1. Tc5Pt3B in Cm: r²SCAN magnetization M 0.00 Bohr magnetons per atom
2. Y2Ru2Al in P4/mbm: r²SCAN magnetization M 0.00 Bohr magnetons per atom
3. RbIO3 in R3m: r²SCAN magnetization M 0.00 Bohr magnetons per atom
4. CeOs4P12 in Im-3: r²SCAN V/N 15.6 Å³/atom
5. beta-LiPb: r²SCAN heat of formation -0.32 eV/atom; vs expt.: formation enthalpy = -61.2 kJ/mol (β-brass type, 298 K)
6. δ-LiAlO2: r²SCAN heat of formation -2.92 eV/atom; vs expt.: LiAlO2 (P41212): formation enthalpy = -1190 kJ/mol, or -3.08 eV/atom (298 K, Kubaschewski's thermochemical tables)
7. Cs2MgSiO4 in Cmc21, start: r²SCAN: G₀W₀@r²SCAN lowest direct QP gap from one-shot GW starting from r2SCAN 6.96 eV, r2SCAN-based G0W0 direct–fundamental gap difference 0.01 eV
8. ZnHfF6 in R-3: HSE calculated E_g^dir 9.16 eV
9. CuPSe3 in P-31m: r²SCAN (remark: the magnetic order is undecided) largest atomic magnetic moment 0.27 μ_B, μ_0M 0.00 T, magnitude of the spin polarization at the Fermi level 0.0 %, energy gain of the FM state over the most stable alternative spin configuration -0.6 meV per magnetic atom
10. Li3In3Mo2O12 in R3: r²SCAN crystallographic density D_x 5.59 g/cm^3, formation energy with respect to competing phases 98 meV/atom, cohesive energy (E_coh) 4.89 eV/atom
11. PbI2 in Fm-3m: r²SCAN+rVV10 (remark: without LO-TO splitting) highest phonon wavenumber at q = 0 (without LO–TO splitting) 91 cm^-1; vs expt.: PbI2 (P-3m1): highest zone-centre phonon = 93.97 cm⁻¹ (film, Raman spectroscopy)
12. Pb6(Te2O6)(TeO3)2Br4 in C2/m: r²SCAN+rVV10 V/N 19.5 Å³/atom; vs expt.: volume = 19.83 Å³/atom (296 K, diffraction)